| crystal | symmetry | case | method | remark | result | measured |
|---|---|---|---|---|---|---|
| PbGe3 | P3m1 | (11-20) surface, 10.5 Å film | DFT-PBE | - | density of states within about 0.2 eV of the Fermi level 0.309 states/eV per atom | - |
| MnCoCuAl | P4mm, No. 99 | (110) surface, t_film = 8.3 Å | DFT-PBEsol | not the ground state | density of states within about 0.2 eV of the Fermi level 0.601 states/eV per atom; spin polarisation near the Fermi level -6.86 %; largest spin moment on one atom 3.620 μB | - |
| AlVSe2Te2 | Pm, No. 6 | two-dimensional (2D) nanosheet, 2-layer-thick film | DFT (LDA) | - | density of states within about 0.2 eV of the Fermi level 0.530 states/eV per atom; largest spin moment on one atom 0.634 μB | - |
| anti-rutile dititanium nitride | - | (001) surface, t_film = 4.5 Å | DFT (LDA) | - | density of states within about 0.2 eV of the Fermi level 1.060 states/eV per atom | - |
| ordered Hf0.5Zr0.5Si | P2_1/m, No. 11 | (100) surface, t_film = 15.9 Å | optB88-vdW | - | density of states within about 0.2 eV of the Fermi level 0.471 states/eV per atom | - |
| TiNbGe4 | F222 | (110) surface, 8.6 Å film | DFT-PBEsol | - | density of states within about 0.2 eV of the Fermi level 0.694 states/eV per atom | - |
| PdNi | R-3m, No. 166 | - | DFT-PBEsol | - | density of states within about 0.2 eV of the Fermi level 1.578 states/eV per atom; mean Fermi velocity 2.955 10⁵ m/s; spin polarisation near the Fermi level -78.04 %; largest spin moment on one atom 0.862 μB | - |
| anti-NiAs-type niobium nitride | - | (10-10) surface, t_film = 5.1 Å | DFT-PBEsol | - | density of states within about 0.2 eV of the Fermi level 0.781 states/eV per atom | - |
| D022-TiGa3 | - | (100) surface, t_film = 9.5 Å | SCAN | - | density of states within about 0.2 eV of the Fermi level 0.674 states/eV per atom | - |
| Fe5PtNi4 | P4/mmm | (110) surface, 3.6 Å film | DFT-PBEsol | - | density of states within about 0.2 eV of the Fermi level 1.061 states/eV per atom; spin polarisation near the Fermi level -58.93 %; largest spin moment on one atom 2.915 μB | - |
| NaMoO2 | R-3m | (11-20) surface, 8.5 Å film | RPBE | - | density of states within about 0.2 eV of the Fermi level 0.351 states/eV per atom | - |
| rock-salt gadolinium nitride | - | - | DFT-PBEsol | - | density of states within about 0.2 eV of the Fermi level 0.058 states/eV per atom; spin polarisation near the Fermi level 72.47 %; largest spin moment on one atom 6.810 μB | GdN (Fm-3m): ordered moment = 7 μB (film, 79.4 nm, for Gd, SQUID saturation magnetisation) |
| HfMoN2 | P-6m2, No. 187 | - | DFT-PBE | - | density of states within about 0.2 eV of the Fermi level 0.279 states/eV per atom; mean Fermi velocity 2.341 10⁵ m/s; shear modulus (Hill average) 181.5 GPa; Young's modulus (Hill average) 450.2 GPa; elastic constant C11 513.8 GPa; elastic constant C12 166.3 GPa | - |
| NiAl | R-3m | (11-20) surface, 6.8 Å film | DFT (r2SCAN) | - | density of states within about 0.2 eV of the Fermi level 0.622 states/eV per atom | - |
| LaY | R-3m, No. 166 | (10-10) surface, t_film = 4.2 Å | DFT-PBE | - | density of states within about 0.2 eV of the Fermi level 2.388 states/eV per atom | - |
| L10 NiFe | - | (110) surface, t_film = 5.2 Å | DFT-PBEsol | - | density of states within about 0.2 eV of the Fermi level 1.036 states/eV per atom; largest spin moment on one atom 2.941 μB | - |
| CuAu-type NiPt | - | - | DFT (LDA) | - | density of states within about 0.2 eV of the Fermi level 1.625 states/eV per atom; mean Fermi velocity 3.065 10⁵ m/s; spin polarisation near the Fermi level -51.60 %; largest spin moment on one atom 0.742 μB | Ni0.5Pt0.5 (alloy, Fm-3m): ordered moment = 0.28 μB (for Ni, magnetic diffuse neutron scattering) |
| CoB (cobalt monoboride) | Pnma, No. 62 | - | DFT-PBEsol | doubtful | density of states within about 0.2 eV of the Fermi level 0.172 states/eV per atom | - |
| MnS | Fm-3m | (001) surface, 14.9 Å film | DFT (LDA) | not the ground state | density of states within about 0.2 eV of the Fermi level 0.787 states/eV per atom; spin polarisation near the Fermi level -28.53 %; largest spin moment on one atom 3.750 μB | - |
| LiNb2O5 | Pmmn | (010) surface, 6.1 Å film | DFT-PBE | doubtful | density of states within about 0.2 eV of the Fermi level 0.253 states/eV per atom | - |
| Cu (copper) | - | (110) surface, t_film = 7.5 Å | DFT (LDA) | - | density of states within about 0.2 eV of the Fermi level 0.318 states/eV per atom | - |
| KFe2As2 | I4/mmm | (101) surface, 7.2 Å film | DFT (r2SCAN) | - | density of states within about 0.2 eV of the Fermi level 0.647 states/eV per atom; spin polarisation near the Fermi level 13.27 %; largest spin moment on one atom 2.590 μB | - |
| CoWP | Pnma, No. 62 | (001) surface, t_film = 13.4 Å | vdW-DF | doubtful: the average over energy may be far from the value at the Fermi level itself, and can even change the other way | density of states within about 0.2 eV of the Fermi level 0.660 states/eV per atom | - |
| fcc titanium | - | (001) surface, t_film = 6.2 Å | DFT-PBEsol | - | density of states within about 0.2 eV of the Fermi level 2.350 states/eV per atom | - |